Calculated properties

CdTl$_4$P$_4$Se (No. 160), +1.2% uniaxial strain along [1-100] by r2SCAN => volume per atom 28.0 Å^3/atom
WNi3 (Pm-3n) by PBEsol => volume per atom 11.7 Å^3/atom
VMo$_7$ (No. 123) by r2SCAN => volume per atom 15.4 Å^3/atom
V2AuAl (I4/mmm) by rSCAN => volume per atom 14.3 Å^3/atom
PbMgSSe (R3m), at 2 GPa by PET-OMAD-S (machine-learned potential) => volume per atom 22.1 Å^3/atom
Al2FeCu2 (I4/mmm) by MACE-MPA-0 (machine-learned potential) => volume per atom 12.2 Å^3/atom
Bi2O2S (Pnnm) by HSE06 => volume per atom 17.8 Å^3/atom
UAu$_2$ (No. 65) by r2SCAN => volume per atom 20.7 Å^3/atom; vs measured: UAu2 (P-3m1): volume 20.30 Å³/atom (diffraction)
TaPCl (No. 8), +2% biaxial strain in the (001) plane by vdW-DF-C09 => volume per atom 19.0 Å^3/atom
ZnMn2TiO6 (R3), -1.5% biaxial strain in the (0001) plane by r2SCAN+rVV10 => volume per atom 9.9 Å^3/atom
Ta4FeP (P4/mcc), +2.4% biaxial strain in the (001) plane by r2SCAN => volume per atom 16.1 Å^3/atom
MgScTa (No. 107) by MS0 => volume per atom 20.7 Å^3/atom
CaTiIrAl (P4222) by r2SCAN => volume per atom 17.1 Å^3/atom
Rh$_8$Au (No. 139), -1% biaxial strain in the (001) plane by MACE-MPA-0 (machine-learned potential) => volume per atom 14.3 Å^3/atom
cinnabar-type HgSe by r2SCAN+rVV10 => volume per atom 26.4 Å^3/atom; vs measured: HgSe (F-43m): volume 28.07 Å³/atom (diffraction)
Ca2MnI6 (P-31m), at 2 GPa by LDA => volume per atom 32.2 Å^3/atom